With r2SCAN, we obtain for BeLiVO4 in I-4 a static dielectric constant ε0 of 7.4.
With LDA, we obtain for Zn2Ga in P-3m1 a V/N of 14.6 Å³ per atom.
Calculations on CsKScInCl6 in R3 with r²SCAN+D3(BJ) yield an average electronic part of the relative permittivity of 3.148, a directionally averaged long-wavelength refractive index of 1.774 and a birefringence Δn (ne − no) of -0.027.
With PBEsol, we obtain for ZrIrAuIn in F-43m a mean density of states in a window of roughly ±0.2 eV centred on EF of 0.625 states/eV per atom, a Fermi velocity averaged over the Fermi surface of 4.722 10⁵ m/s, an elastic stiffness c11 of 172.0 GPa, an elastic stiffness c12 of 174.2 GPa and an elastic stiffness c44 of 55.49 GPa.
Calculations on CaTlInCl4 in Cm with r²SCAN+rVV10+SOC yield a direction-averaged hole mass mh (harmonic mean) of 1.804 m₀.
Calculations on Rb2V2Br5Cl in Amm2 with HSE06 (remark: not the ground state) yield a calculated band gap Eg of 3.32 eV.
Calculations on WRh2 in Immm with PBEsol yield an incompressibility of 314 GPa.
Calculations on Sn3SiGe in R3m with HISS yield a calculated band gap Eg of 0.28 eV.
Calculations on 1T-platinum ditelluride (ε_[11-20] = +0.5%, uniaxial) with PET-OMat-S (machine-learned potential) yield a V/N of 26.1 Å³ per atom. Experiment gives unstrained PtTe2 (P-3m1) a volume of 24.43 Å³/atom (diffraction).
With optB88-vdW, we obtain for VW in Fd-3m ((111) in-plane biaxial strain of +1.5%) a calculated band gap Eg of 0.00 eV.
With HSE06, we obtain for K2Na2SeTe in P4mm a calculated band gap Eg of 2.75 eV.
With r²SCAN+rVV10, we obtain for MnAu2Ga in Fm-3m (+2.4% uniaxial strain along [110], other dimensions held) a mean density of states in a window of roughly ±0.2 eV centred on EF of 0.361 states/eV per atom, a Fermi velocity averaged over the Fermi surface of 9.360 10⁵ m/s, a spin polarization near EF of -21.27 %, a max. atomic spin moment ms of 4.243 μB, an E(ε) − E(0) of 4.949 meV/atom and a tension-positive uniaxial stress of 3.834 GPa.
With SevenNet-0 (machine-learned potential), we obtain for RbOsF6 in R-3 a minimum optical phonon frequency ω_min at the Γ point (imaginary modes negative) of 58.29 cm-1.
With PBEsol, we obtain for Pt4Au in I4/m a ΔEf of 0.05 eV/atom.
Calculations on Ni2AuSn2 in P3m1 (under an applied pressure of 9 GPa) with MACE-MPA-0 (machine-learned potential) (remark: without LO-TO splitting) yield a top zone-centre optical mode of 252 cm-1.
With WC, we obtain for MnMoCo2 in P4/mmm a calculated band gap Eg of 0.00 eV.
With LDA, we obtain for SrMgCu2Hg2 in P-3m1 an elastic stiffness c33 of 84.15 GPa, an elastic stiffness c44 of 23.70 GPa, a VRH Poisson's ratio of 0.328, an aggregate compressional wave velocity VP of 3.648 km/s, a vt (polycrystal) of 1.845 km/s and a θD^el of 226.5 K.
With MACE-MPA-0 (machine-learned potential), we obtain for CrMn2Pd in Fm-3m a V/N of 13.9 Å³ per atom.
With PBEsol, we obtain for orthorhombic lanthanum scandate (remark: without LO-TO splitting) a top zone-centre optical mode of 660 cm-1.
Calculations on In2Al2S2TeSe in Pm with PBEsol yield a vt (polycrystal) of 1.991 km/s and a θD^el of 227.4 K.
With PET-MAD-S 1.6+D3(BJ) (machine-learned potential), we obtain for La2SeF2Cl2 in R-3m (remark: without LO-TO splitting) a top zone-centre optical mode of 308 cm-1.
With LDA, we obtain for Ba4MnZn3Ge4 in I-42m a magnetic moment of 0.37 μB per atom.
With WC, we obtain for RbAgTe in P6_3/mmc (remark: doubtful: it includes the strain energy of another functional's geometry) a ΔEf of -0.60 eV/atom.
With HSE06, we obtain for SrMg2ZnGa in I4mm a mean density of states in a window of roughly ±0.2 eV centred on EF of 0.525 states/eV per atom.
Calculations on HfZr2C in Cmmm with PBEsol yield a minimum optical phonon frequency ω_min at the Γ point (imaginary modes negative) of 112.4 cm-1.
Calculations on rock salt zirconium monoxide in Fm-3m with r2SCAN yield a lattice constant a of 4.574 Å, a theoretical density of 7.442 g/cm3, an avg. NN distance rNN of 2.287 Å and an avg. distance from O to its 6 NNs of 2.287 Å. Measurements on it find a = 4.62 Å (diffraction).
Calculations on Li2TlBiO4 in I-42m with HSE06 yield a CBM effective mass of 0.79 m₀.
With WC, we obtain for K2MgSiTe4 in I-4 a calculated band gap Eg of 1.53 eV.
Calculations on AuAl in P-6m2 with LDA yield a V/N of 17.9 Å³ per atom.
With GAM, we obtain for InAl4P4Sb in R3m a direction-averaged hole mass mh (harmonic mean) of 0.273 m₀.
With LDA, we obtain for Sn2PbSi5 in Cm (remark: doubtful: it includes the strain energy of another functional's geometry) an excess enthalpy over a mechanical mixture of Cm Sn3Si5 and Cm Pb3Si5 of 3.953 meV/atom.
With PET-OMat-S (machine-learned potential), we obtain for zinc blende beryllium sulfide (ε_[001] = +2%, uniaxial) an E(ε) − E(0) of 2.247 meV/atom and a tension-positive uniaxial stress of 2.504 GPa.